Calculated properties

1. copper(II) selenide (Fm-3m, no. 225): LDA volume per atom 16 Å3/atom; vs measured: CuSe (P63/mmc): volume 19.31 Å³/atom (diffraction)
2. MgLi2 (Fd-3m, no. 227): PET-MAD-S 1.6 (machine-learned potential) volume per atom 20 Å3/atom
3. Fe6PtCo (P4/mmm, no. 123), biaxially strained by -1.5% in the (110) plane: MACE-MPA-0 (machine-learned potential) volume per atom 12 Å3/atom
4. rutile tin dioxide: PBE volume per atom 13 Å3/atom; vs measured: volume 11.92 Å³/atom (diffraction)
5. bismuth tellurochloride (P6_3mc, no. 186), biaxially strained by +0.8% in the (0001) plane: PBE+D3(BJ) volume per atom 33 Å3/atom
6. ScLuY2O6 (I-42m): SevenNet-l3i5+D3(BJ) (machine-learned potential) volume per atom 14 Å3/atom
7. SrPbTi2O6 (Imm2), -1.5% uniaxial strain along [001]: PBE volume per atom 13 Å3/atom
8. CdZnO2 (P-4m2, no. 115), biaxially strained by +0.5% in the (100) plane: PET-MAD-S 1.6 (machine-learned potential) volume per atom 14 Å3/atom
9. Ti4RuNi3Si4 (Pm, no. 6): PBEsol volume per atom 13 Å3/atom
10. Si (Ia-3), at 3 GPa: PET-MAD-S 1.6 (machine-learned potential) volume per atom 18 Å3/atom; vs measured: Si (Ia-3) at ambient pressure: volume 18.26 Å³/atom (diffraction)
11. h-boron nitride (P6_3/mmc, no. 194), +3% [0001] uniaxial strain: rev-vdW-DF2 volume per atom 9 Å3/atom; vs measured: unstrained BN (P63/mmc): volume 9.04 Å³/atom (diffraction)
12. Be2Zn3S4Se (R3m, no. 160), +1.6% [11-20] uniaxial strain: PET-MAD-S 1.6 (machine-learned potential) volume per atom 18 Å3/atom